| formula | symmetry | method | volume [Å³/atom] | experiment |
|---|---|---|---|---|
| gamma-titanium aluminide | - | EAM (force field) | 17.4 | - |
| Co$_2$OS | #187 | BLYP | 11.0 | - |
| orthorhombic lanthanum tantalate | - | SevenNet-0 (machine-learned potential) | 14.1 | volume = 13.63 Å³/atom (diffraction) |
| Nb$_2$VCN$_2$ | #156 | PET-OMAD-S (machine-learned potential) | 10.0 | - |